First-principles data

Calculations on AgBS2 (space group C2/c) with HSE06+D3 yield an atomic volume of 20 Å³/atom.

Calculations on rhombohedral RbLi₂AsBr₆ (space group R-3) with PET-OMAD-S (machine-learned potential) yield an atomic volume of 32 Å³/atom.

With r²SCAN, we obtain for orthorhombic Y₂ZnGa (space group Immm) an atomic volume of 23 Å³/atom.

With SevenNet-l3i5 (machine-learned potential), we obtain for rhombohedral ordered Hg₀.₂Cd₀.₈Se₀.₂Te₀.₈ (space group R3m) (+0.75% biaxial strain in the (0001) plane) an atomic volume of 36 Å³/atom.

With LDA, we obtain for 2H-SiC (+1.2% uniaxial strain along [1-100]) an atomic volume of 10 Å³/atom. Measurements on unstrained SiC (P63mc) find a volume of 10.34 Å³/atom (diffraction).

With GGA-PBEsol, we obtain for Hf3Nb3Au2 (space group R32) an atomic volume of 18 Å³/atom.

Calculations on rhombohedral Ag₄CaSb₂ (space group R-3m) with HSE12s+SOC yield an atomic volume of 23 Å³/atom.

With PET-OMAD-S (machine-learned potential), we obtain for orthorhombic NbAl (space group Cmmm) an atomic volume of 16 Å³/atom.